With r²SCAN, we obtain for Ga7SbSi8O28 [P1, triclinic] a mean atomic volume of 11 Å3/atom.
With r²SCAN, we obtain for YNiGa [Pnma, orthorhombic] a mean atomic volume of 18 Å3/atom.
Calculations on PdCu3Ga8 [P4/mmm, tetragonal] with MS2 yield a mean atomic volume of 15 Å3/atom.
Calculations on MgBeTe2 [I-42d, tetragonal] with r2SCAN+rVV10 yield a mean atomic volume of 27 Å3/atom.
Calculations on MgGa2SnAs4 [I-42m, tetragonal] with r2SCAN+rVV10 yield a mean atomic volume of 25 Å3/atom.
With r²SCAN, we obtain for L21 Ru2VGe a mean atomic volume of 13 Å3/atom.
With r2SCAN+rVV10, we obtain for In2SbS [P4/mmm] a mean atomic volume of 25 Å3/atom.
With r²SCAN, we obtain for L12 PdCu3 [Pm-3m] a mean atomic volume of 12 Å3/atom. In the lab, PdCu3 (Pm-3m) shows a volume of 12.56 Å³/atom (diffraction).
With r2SCAN+rVV10, we obtain for Ca2BeAsP [Cmc21] a mean atomic volume of 22 Å3/atom.
With r²SCAN, we obtain for Cu3PSe4 [Pmn21, orthorhombic] a mean atomic volume of 20 Å3/atom. Experimentally, it has a volume of 20.39 Å³/atom (diffraction).
Calculations on Ta2Mo3Si [P63/mmc, hexagonal] with r2SCAN+rVV10 yield a mean atomic volume of 16 Å3/atom.
With HSE06, we obtain for alpha-TeO2 (ISPIN = 1) a mean atomic volume of 15 Å3/atom. In the lab, TeO2 (P41212) shows a volume of 14.66 Å³/atom (diffraction).
With r²SCAN, we obtain for Ti4NbC3N2 [R-3m, rhombohedral] a mean atomic volume of 10 Å3/atom.
Calculations on BaTe2F10 [C2/c, monoclinic] with r2SCAN+rVV10 yield a mean atomic volume of 15 Å3/atom.
Calculations on BaV4O8 [C2/m, monoclinic] with r2SCAN+U yield a mean atomic volume of 15 Å3/atom.
Calculations on CuBe4Cd3Sn8P16 [I-4, tetragonal] with r²SCAN yield a mean atomic volume of 22 Å3/atom.